First-principles data

compound, symmetry, system, method, remark, formation energy per atom [eV atom⁻¹], observed
PdV2Si2, P4/mbm, -, SevenNet-l3i5 (machine-learned potential), -, -0.44, -
Ni2TiSb, Fm-3m, -, DFT (LDA), -, -0.42, -
H4Hg2N2BrCl, Pmm2, -, SCAN+rVV10, doubtful: it includes the strain energy of another functional's geometry, -0.40, -
AlNaMg2Te4, I-42m, -, vdW-DF3-opt2, -, -0.76, -
Co2Pt3Ni2, Cm, -, DFT-PBEsol, -, -0.02, -
D0c AlPt3, -, -, AM05, doubtful: it includes the strain energy of another functional's geometry, -0.71, AlPt3 (P4/mbm): formation enthalpy = -280 kJ/mol (quoted from the de Boer 1988 and Pretorius 1991 compilations)
MgY2Ag, Amm2, -, OFR2, -, -0.12, -
ScRuNiGe2, I-4m2, -, DFT-PBEsol, -, -0.57, -
ordered AmAs0.25P0.75, Pm-3m, -, DFT-PBEsol, -, -1.25, -
GaMn2Ta, P4/mmm, -, DFT-r2SCAN, "doubtful: the run may have ended in a false, metastable or unconverged electronic or spin state", -0.14, -
Fe7Mn, Fm-3m, -, SevenNet-l3i5 (machine-learned potential), -, 0.02, -
Cr3Hf4C2N5, R3m, -, DFT-PBEsol, -, -1.11, -
Hf3Fe2Ni, I4/mmm, I4/mmm order with 56% unlike pairs, PET-OMat-S (machine-learned potential), -, -0.35, -
Sn6AuCo, R-3, -, DFT-HSE06, -, 0.13, -
AlGa4Ir, I4/mcm, -, PET-MAD-S 1.6 (machine-learned potential), -, -0.39, -
GeSc2Te4, I-4, -, PET-MAD-S 1.6 (machine-learned potential), -, -0.78, -
GeSi2C3, P3m1, -, DFT (LDA), doubtful: it includes the strain energy of another functional's geometry, 0.54, -
AlW3, P4/mmm, -, MS2, doubtful: it includes the strain energy of another functional's geometry, 0.16, -
InZnY2, Amm2, -, DFT-r2SCAN, -, -0.49, -
NiPdFe, Ama2, -, PET-OMat-S (machine-learned potential), -, -0.03, -
MnGa2Al6, P-62c, -, DFT-PBEsol, -, -0.03, -
Sn2PbBeAs4, I-4, -, MS-PBEl, doubtful: it includes the strain energy of another functional's geometry, 0.03, -
Zr2TeSe, P-6m2, -, RPA@r2SCAN, -, -1.21, -
CoFe3Mo2, P63/mmc, -, DFT-PBEsol, -, -0.06, -
Ge4SSeTe2, Cmmm, -, PET-OMAD-S (machine-learned potential), -, -0.11, -
HgSnSe2, Cm, -, r2SCAN-L, -, -0.19, -
TaCsSb2O8, C2/m, -, LAK, doubtful: it includes the strain energy of another functional's geometry, -2.02, -
AlCdAg6, P4/mmm, -, DFT-r2SCAN, -, -0.04, -
Ta3WS6, R3, -, DFT-PBEsol, -, -0.89, -
AuRbF4, P4/mmm, -, SG4, -, -1.55, -
GaVO4, Cmmm, -, DFT-r2SCAN, -, -2.24, -
RbCuMnTe2, I-4m2, -, DFT-r2SCAN, -, -0.73, -